First-principles data

monoclinic Ba<sub>3</sub>Al<sub>2</sub>TiO<sub>8</sub> (space group Cm, no. 8), +1% biaxial strain in (001), no Poisson relaxation / DFT (PBEsol) / energy relative to the unstrained structure: 1.370 meV/atom / mean in-plane stress σ<sub>∥</sub> (positive = tensile): 1.739 GPa
monoclinic VBrCl (space group Cm, no. 8), +1% uniaxial strain parallel to [100] / optB88-vdW / magnetization M: 0.0 Bohr magnetons per atom
ZrAl (space group P4/mmm), +1.6% uniaxial strain along [001], other dimensions held / MACE-MPA-0 (machine-learned potential) / energy relative to the unstrained structure: 2.862 meV/atom / applied uniaxial stress (σ > 0 for tension): 2.924 GPa
monoclinic GaAl<sub>3</sub>Sb<sub>4</sub> (space group Cc, no. 9) / r2SCAN meta-GGA / theoretical E<sub>gap</sub>: 1.1 eV
monoclinic GaAl<sub>2</sub>N<sub>3</sub> (space group Cm, no. 8), -2.4% uniaxial strain parallel to [100] / DFT (PBE) / theoretical direct band gap: 3.185 eV [measured: GaAl2N3 (alloy, P63mc): band gap 4.87 eV (film, optical transmittance and reflectance)]
rutile SnO2 (space group P42/mnm), +1.2% biaxial strain in the (110) plane / LAK / theoretical direct band gap: 1.670 eV [measured: unstrained SnO2 (P42/mnm): band gap 3.5 eV (approximate)]
hexagonal TiAs (space group P6<sub>3</sub>/mmc, no. 194), P63/mmc symmetry prior to optimization / DFT-LDA / mean atomic volume: 16 Å³/atom
cubic Ga<sub>2</sub>PAs (space group F-43m, no. 216) / SevenNet-0 (machine-learned potential) / ΔE relative to the P-4m2 configuration: 3.905 meV/atom
orthorhombic Pt<sub>3</sub>Pd<sub>5</sub> (space group Cmm2, no. 35), (001)-plane biaxial strain: -1% / DFT (PBEsol) / mean atomic volume: 15 Å³/atom
hexagonal K<sub>3</sub>Sb, under 1.5 GPa / GLLB-SC / theoretical direct band gap: 2.600 eV [measured: K3Sb (α, P63/mmc) at ambient pressure: band gap 1.1 eV]
Si2GeSn (space group Pmm2), +4.5% shear strain between [100] and [001] / DFT-LDA (remark: without LO-TO splitting) / maximum zone-center phonon frequency (no LO-TO splitting): 455 1/cm
Co2Au2In3Al3 (space group Pm), +1.2% biaxial strain in the (001) plane / MACE-MPA-0 (machine-learned potential) / mean atomic volume: 18 Å³/atom